Simulation summary

Cu2MnO4 in Imma by r2SCAN => largest atomic moment 2.60 μB, magnetisation 0.17 T, size of the spin polarisation at Fermi level 100 %
FeB-type thorium monosilicide by r2SCAN => magnetic moment 0.00 μB per atom
rhombohedral cesium zinc borate fluoride (CsZn2(BO3)F2) in R32, rhombohedral by r2SCAN+rVV10 => formation energy -2.39 eV per atom
tetragonal potassium molybdenum oxide (KMo2O6) in P4/mmm, tetragonal by r2SCAN+U => density 4.73 g/cm³, energy above competing phases 77 meV/atom, states at Fermi level 0.11 per eV per atom
tetragonal copper(II) hexafluorozirconate (CuZrF6) in I4/m, tetragonal by PBEsol => width W of the frontier d bands 0.59 eV, strongest hopping in the frontier d bands 0.070 eV, spread of the frontier d orbitals' levels 0.15 eV
triclinic SbAsBr5F3 in P-1, triclinic by r2SCAN+D4 => density 3.90 g/cm³
Ba2TiVO6 in I4mm by r2SCAN => volume 12.8 Å³ per atom
CoAsS in Pmn21 by PBE => magnetic moment 0.00 μB per atom
tetragonal intermetallic Mn2FePt4Ga in I4/mmm, tetragonal, transition: Néel by PBE force theorem => Curie-Weiss temperature by the force theorem -452 K, magnon bandwidth by the force theorem 154 meV, magnon speed by the force theorem 46.3 km/s
LiAl4 in F-43m by r2SCAN => density 1.75 g/cm³, energy above competing phases 295 meV/atom, cohesive energy 2.97 eV/atom, states at Fermi level 0.45 per eV per atom
orthorhombic yttrium actinium sulfide (YAcS3) in Pnma, orthorhombic by r2SCAN => formation energy -2.48 eV per atom
orthorhombic yttrium uranium selenide (YUSe5) in Pmmn, orthorhombic by r2SCAN => formation energy -1.43 eV per atom
hexagonal zirconium chromium boride (Zr2Cr3B14) in P-6m2, hexagonal by r2SCAN => volume 8.4 Å³ per atom
cubic intermetallic Fe7Pt in Im-3m, cubic by PBE => density 9.78 g/cm³, energy above competing phases 23 meV/atom, cohesive energy 5.03 eV/atom, states at Fermi level 0.49 per eV per atom
monoclinic palladium fluoride (Pd2F5) in C2, monoclinic by r2SCAN => magnetic moment 0.00 μB per atom
monoclinic chromium fluoride (Cr2F7) in C2/c, monoclinic by r2SCAN+U => volume 13.4 Å³ per atom
β-calcium digermanide by r2SCAN+rVV10 => formation energy -0.57 eV per atom
triclinic Mg(OH)2·H2O in P1, triclinic by r2SCAN+D3 => magnetic moment 0.00 μB per atom
TmIr2PtB in P4/mmm by PBE => formation energy -0.72 eV per atom
triclinic Ni5I2O12 in P1, triclinic by r2SCAN+rVV10 => largest atomic moment 1.63 μB, magnetisation 0.35 T, lead of parallel spins over the best other order -14 meV per magnetic atom
KN3 in R-3m by HSE06 => volume 20.9 Å³ per atom; vs measured: KN3 (I4/mcm): volume = 16.62 Å³/atom (diffraction)
triclinic copper manganese fluoride (Cu2Mn3F10) in P-1, triclinic by r2SCAN+U => theoretical least direct gap 0.53 eV
orthorhombic Cs2O7Cl in Imm2, orthorhombic by r2SCAN (remark: the magnetic order is undecided) => magnetic moment 0.10 μB per atom
cubic RhPSe in P213, cubic by r2SCANh => formation energy -0.82 eV per atom
orthorhombic intermetallic Na3Pd6Tl2 in Pmm2, orthorhombic by r2SCAN => formation energy -0.12 eV per atom
tetragonal ThBi3O4F5 in P4, tetragonal by HSE06 => theoretical least direct gap 4.73 eV, theoretical band gap with spin-orbit coupling 3.66 eV
orthorhombic intermetallic Co2NiZn in Pmma, orthorhombic, double counting: fixed, kelvin: 600 by PBEsol+DMFT at 600 K with a fixed double counting, paramagnetic => paramagnet's gap by DMFT 0.0 eV, mass enhancement by DMFT 2.2, electronic heat capacity coefficient γ by DMFT, per formula unit 47.4 mJ/(mol K²), paramagnet's largest lasting local moment along one axis by DMFT 0.8 μB, largest instantaneous local moment along one axis by DMFT 1.61 μB
orthorhombic strontium nickel silicide (SrNi2Si) in Pmmn, orthorhombic by PBE => formation energy -0.51 eV per atom
NiCu2 in I4/mmm by r2SCAN => theoretical band gap 0.00 eV
monoclinic K2PH2 in Cm, monoclinic by HSE06 => theoretical band gap 2.49 eV
orthorhombic Mo2Mn2O7F2 in Imm2, orthorhombic by r2SCAN+U+rVV10 => formation energy -2.12 eV per atom
rhombohedral intermetallic Ti10Mo3Al7 in R-3m, rhombohedral by PBE => volume 16.1 Å³ per atom